DFT results

| Formula | Space group | System | experimental value | Functional | Remark | Result |
|---|---|---|---|---|---|---|
| CoPdSi | P-62m, hexagonal | spins ferromagnetic | - | PBEsol | - | lattice constant a 5.952 Å; lattice parameter c 3.588 Å; volumetric mass density 8.755 g/cc; average nearest-neighbor distance 2.327 Å |
| Ti₆IrCu | Pm-3, cubic | - | - | MACE-MPA-0 (machine-learned potential) | - | E_form -0.31 eV/atom |
| Zr₄Mo₅Fe₃ | C2/m, monoclinic | +2% uniaxial strain along [010], other dimensions held | - | PBE | - | density of states within about 0.4 eV of the Fermi energy 0.969 states/eV per atom; spin polarisation near the Fermi level 8.21 %; highest spin moment of any atom 1.791 μ_B; elastic strain energy 5.110 meV/atom; σ (uniaxial, tension positive) 4.850 GPa |
| GaAlAsSb | R3m, rhombohedral | - | - | PET-MAD-S 1.6+D3(BJ) (machine-learned potential) | - | E_form -0.36 eV/atom |
| CuNi | R-3m, rhombohedral | on the lattice of PdNi | - | LDA | - | average electron speed at the Fermi level 2.962 10⁵ m/s; highest spin moment of any atom 0.085 μ_B |
| ReMoO₆ | P42₁2, tetragonal | - | - | LDA | - | lattice constant a 5.255 Å; lattice parameter c 7.511 Å; volumetric mass density 6.054 g/cc; average nearest-neighbor distance 1.851 Å |
| Ba2TiSnO6 | P4/mmm | -1% biaxial strain in the (001) plane | - | PBEsol | - | lattice constant a 4.027 Å; lattice parameter c 8.153 Å; volumetric mass density 6.748 g/cc; average nearest-neighbor distance 2.159 Å; minimum first-shell coordination distance d_min of Sn 2.013 Å; longest center-to-vertex distance in the Sn coordination polyhedron 2.117 Å |
| Y₄CdAs₄S | R3m, rhombohedral | +1% uniaxial strain along [0001] | - | PBE | - | lattice constant a 4.499 Å; lattice parameter c 55.83 Å; volumetric mass density 4.071 g/cc; average nearest-neighbor distance 2.720 Å; minimum first-shell coordination distance d_min of Cd 2.617 Å; longest center-to-vertex distance in the Cd coordination polyhedron 2.750 Å |
| IrRh | P4/mmm, tetragonal | -1.5% biaxial strain in the (001) plane | - | vdW-DF-cx | without LO-TO splitting | highest optical phonon frequency at Γ 226 cm-1 |
| PbGe₂C | R3m, rhombohedral | - | - | MACE-MPA-0 (machine-learned potential) | - | elastic constant C44 19.17 GPa; Poisson's ratio (Voigt–Reuss–Hill average) 0.315; longitudinal sound velocity v_l (polycrystalline) 3.477 km/s; aggregate shear-wave velocity V_S 1.808 km/s; θ_D from elastic constants 217.9 K |
| ordered Si₀.₅Ge₀.₄Sn₀.₁ | R3m, rhombohedral | - | - | GFN1-xTB (tight binding) | - | cell volume per atom 23.7 Å³ per atom |
| NbWCN | Pmm2, orthorhombic | - | - | LDA | - | volumetric mass density 12.17 g/cc; average nearest-neighbor distance 2.171 Å |
| B₅AlP₄As₂ | Cm, monoclinic | - | - | PBEsol | - | B-site bond length averaged over the 4 nearest neighbours 2.028 Å |
| cubic Laves phase Au₂Pb | - | - | volume 20.75 Å³/atom (diffraction) | r2SCAN | - | cell volume per atom 21.7 Å³ per atom |
| VHf2NbO8 | Cmm2 | - | - | MACE-MPA-0 (machine-learned potential) | - | modulus of rigidity (Hill average) 83.99 GPa; VRH-averaged elastic modulus E 219.6 GPa; Poisson's ratio (Voigt–Reuss–Hill average) 0.308; longitudinal sound velocity v_l (polycrystalline) 6.536 km/s; aggregate shear-wave velocity V_S 3.445 km/s; θ_D from elastic constants 496.8 K |
| ordered Sn₀.₂₅Ge₀.₇₅S | Pm, monoclinic | - | - | rev-vdW-DF2 | - | cell volume per atom 21.9 Å³ per atom |